Crystal, Space group, System, Functional, Remark, Result, experiment
ZrSnTe4, Cmc21, temperature: 300, HSE06+D3, k-mesh untested, HSE06 BTE lattice thermal conductivity κL in the best-conducting direction at room temperature 5.81 W m⁻¹ K⁻¹; directionally averaged lattice thermal conductivity κL of the isotopically pure crystal at room temperature from the HSE06 phonon BTE 3.21 W m⁻¹ K⁻¹; phonon thermal conductivity along a at room temperature from the BTE with HSE06 force constants 5.81 W m⁻¹ K⁻¹; phononic thermal conductivity κph parallel to the crystallographic b axis at room temperature from the BTE at the HSE06 level 1.37 W m⁻¹ K⁻¹; HSE06 lattice thermal conductivity κ_lat in the c direction at room temperature from the phonon Boltzmann equation 2.30 W m⁻¹ K⁻¹, -
CaSb₂Te₄, R3̄m, -, r2SCAN meta-GGA, -, mean atomic volume 34.1 Å³ per atom, -
sulvanite-type Cu₃NbTe₄, -, -, r2SCAN meta-GGA, -, "κ_lat along the a axis at room temperature from the phonon Boltzmann equation in r2SCAN 5.01 W m⁻¹ K⁻¹; lattice thermal conductivity along the b axis at room temperature (BTE, r2SCAN) 5.01 W m⁻¹ K⁻¹; κL,c(300 K) from DFT (r2SCAN) + phonon BTE 5.01 W m⁻¹ K⁻¹; phonon mean free path at which the normalized cumulative κL reaches 0.5 (BTE with r2SCAN, T = 300 K) 82.4 nm; isotope-pure κph at room temperature, averaged over directions (BTE, r2SCAN) 5.09 W m⁻¹ K⁻¹; r2SCAN BTE 4ph share of heat-carrying phonon scattering at room temperature 8.5 %", -
Ba₃O₇Sr₄, Immm, -, r2SCAN meta-GGA, -, "r2SCAN-BTE phonon thermal conductivity at room temperature, maximised over all directions 2.54 W m⁻¹ K⁻¹", -
Mg2Zn3SeS4, I-4m2, -, "strained cells' levels (r2SCAN, without spin-orbit coupling)", -, hole deformation potential 2.1 eV, -
HgRh₄Sc₃, R3̄m, (011̄8) surface, r2SCAN meta-GGA, -, work function φ 4.11 eV, -
Sc2IrGa, Fm-3m, -, r2SCAN meta-GGA, -, electrical resistivity of a square nanowire 8 nm wide at room temperature (r2SCAN) 38.3 μΩ·cm, -
Cu₂HgS₂Se₂Si, C2, (100) surface, r2SCAN meta-GGA, -, ionisation energy 5.01 eV, -
Ag₂GaInO₄, P3̄m1, "wavelength: 355, thickness: 2000, diameter: 80, bias: 5, gap: HSE06, bands: semilocal, hole mobility: 23", a device simulation on DFT inputs, with an input set by hand, photodiode hole mobility μh 23.0 cm² V⁻¹ s⁻¹, -
Cd₃MgTe₄, I4̄2m, -, r2SCAN meta-GGA, -, mass per unit volume 5.19 g/cm3; decomposition energy ΔEd (compound minus competing phases) 2 meV per atom; atomization energy per atom 2.44 eV atom⁻¹, -
Hg2WO4, C2/c, "gap: G0W0, wavelength: 589, thickness: 500", G₀W₀@r2SCAN, -, computed G₀W₀ quasiparticle gap to which the spectrum is aligned 3.43 eV, -
NaInSe2, R-3m, -, "G₀W₀@r2SCAN, with spin-orbit coupling where it matters, at 300 K", -, DOS mass of holes mdh from G0W0 quasiparticle bands 1.31 mₑ, -
Ag₂HgSe₃SnTe, Cm, -, HSE06 hybrid DFT, -, magnetic moment per atom 0.00 μB/atom, -
Bi2Ta3S6, P63/mcm, -, r2SCAN+rVV10, -, mass per unit volume 7.78 g/cm3; decomposition energy ΔEd (compound minus competing phases) -34 meV per atom; atomization energy per atom 5.45 eV atom⁻¹; DOS at the Fermi level 0.30 per eV per atom, -
chalcopyrite cadmium germanium phosphide, -, -, HSE06 hybrid DFT, -, mean atomic volume 22.5 Å³ per atom, volume 22.15 Å³/atom (diffraction)
sphalerite zinc(II) selenide, -, -, HSE06 hybrid DFT, -, computed minimum vertical gap between the valence and conduction bands 2.48 eV, band gap 2.7 eV (p-type)